Hf2Pd3P3 in Pnma, (001) surface by DFT (PBEsol) => work function 4.63 eV
P2Se5 in P21/c, (011) slab by r²SCAN+rVV10 => E_surf 0.17 J/m²
ordered Mg0.25Hg0.25Cd0.5Se in I-42m, (001) slab by r²SCAN+rVV10 => E_surf 0.59 J/m²
ordered HgSnSb1.5As0.5 in C2 by r²SCAN+rVV10 => D_calc 6.85 g/cm^3, energy relative to competing phases 55 meV atom⁻¹, crystal binding energy relative to isolated atoms 2.46 eV per atom, electronic DOS g(EF) 0.02 per eV per atom
CaCu3Sn4O12 in Im-3 by r²SCAN+U => lowest optical phonon frequency 88 cm^-1
Cd2SeS in P3m1 by r²SCAN+rVV10 => maximum acousto-optical figure of merit n⁶p²/(ρv³) for longitudinal sound waves 7.74 10⁻¹⁵ s³/kg, maximum Brillouin figure of merit n⁷p²/(ρv) 9.0 10⁻⁹ m² s/kg, mean refractive index change per unit pressure -3.62 10⁻³ per GPa, maximum stress-optic coefficient 34.2 per TPa
La2Cu2Al in C2/c, (021) slab by r2SCAN meta-GGA => work function 3.15 eV
Si3As4 in P-43m by r²SCAN+rVV10 => average volume per atom 21.4 Å³ per atom
chalcopyrite BeSiAs2 in I-42d, temperature: 300, mass of: Si, mass: 72.6 by Boltzmann equation in r²SCAN+rVV10, with Si's mass set to 72.6 => relative coherence contribution to the lattice thermal conductivity at room temperature (BTE, r2SCAN, one element's mass changed) 0.30 %, four-phonon contribution to the total scattering rate of heat-carrying phonons at room temperature with one element's mass modified (BTE, r2SCAN) 5.7 %, κ-weighted median phonon MFP at room temperature with mass substitution on one element (Boltzmann transport, r2SCAN meta-GGA) 621.3 nm, lattice thermal conductivity along the a axis at room temperature from the Boltzmann transport equation in r2SCAN with the atomic mass of one element changed 60.95 W/(m K), phonon thermal conductivity along the b axis at room temperature from r²SCAN Boltzmann transport calculations with the mass of one atomic species modified 60.95 W/(m K), r²SCAN Boltzmann transport lattice thermal conductivity κ_lat along c at room temperature with an artificial mass for one element 59.53 W/(m K)
stannite Cu2HgSiTe4 in I-42m by r²SCAN+rVV10 => total magnetic moment per atom 0.00 Bohr magnetons per atom
Ni6SiAs in P4/mmm by r2SCAN meta-GGA => heat of formation -0.28 eV per atom
β-SrHfS3 by r²SCAN+rVV10 => D_calc 5.23 g/cm^3, energy relative to competing phases 12 meV atom⁻¹, crystal binding energy relative to isolated atoms 5.68 eV per atom
α-FeF3 by r²SCAN+U => bulk elastic modulus 25 GPa; vs measured: bulk modulus 14 GPa (time-of-flight neutron powder diffraction to 8.28 GPa)
SrNiGe2 in Cmcm by r2SCAN meta-GGA => current spin polarisation (positive for majority spin) 0.00 %, lowest Drude plasma frequency in any crystal direction 3.16 eV, max. eigenvalue of the ωp tensor 5.40 eV, ρλ 14.0 10⁻¹⁶ Ω m², (ρλ)_min (best transport axis) 9.8 10⁻¹⁶ Ω m², resistivity × electron MFP, worst axis 25.4 10⁻¹⁶ Ω m²
CuRuO4 in Pnc2 by r²SCAN, for the best-conducting or the mean polarisation (remark: above a zero of ε1 at 0.22 eV that is too damped to count) => first plasmon energy Ep (best-conducting or mean polarisation) 10.50 eV
MgAs2 in P21/c by r²SCAN+rVV10 => average volume per atom 26.5 Å³ per atom
Na2Ni3O6 in C2/m, (131) slab by r²SCAN+U => IP 5.39 eV
AcIr2In2 in P4/nmm by r²SCAN+rVV10, with independent particles => thin-film extinction coefficient (k) at λ = 193 nm 1.69, thin-film refractive index (n) at λ = 193 nm 1.88
HfZr7 in Immm, (121) surface by r2SCAN meta-GGA => work function 3.81 eV
HfNbC2 in R-3m by the Boltzmann equation for a metal (on r²SCAN's electron-phonon coupling, with PBEsol's spin-orbit correction) => electronic mean free path ℓ at room temperature from r²SCAN, with any spin–orbit coupling correction included 5.1 nm, electron-phonon resistivity ρe-ph at room temperature 21.56 μΩ·cm, electrical resistivity of a square nanowire 8 nm wide at room temperature (r2SCAN, with any SOC correction) 34.6 μΩ·cm, r2SCAN Drude scattering time τ of electrons at room temperature, including any SOC correction 6.7 fs, resistivity along the most resistive direction divided by that along the least resistive (r²SCAN, any spin-orbit correction included) 1.14, r2SCAN electron-phonon resistivity at room temperature in the lowest-resistivity direction, including any SOC correction 19.77 μΩ·cm
CaGa in Cmcm by r²SCAN+rVV10 => shear modulus μ 29 GPa, Young modulus 70 GPa
In2Ga in I4/mcm by linear response in PBEsol => λ 1.04
Hf4GaC2 in P63/mmc, (0001) surface by r2SCAN meta-GGA => work function 4.70 eV
Rb3MnF7 in P4/mbm by HSE06 hybrid DFT => average volume per atom 17.8 Å³ per atom; vs measured: volume 17.35 Å³/atom (diffraction)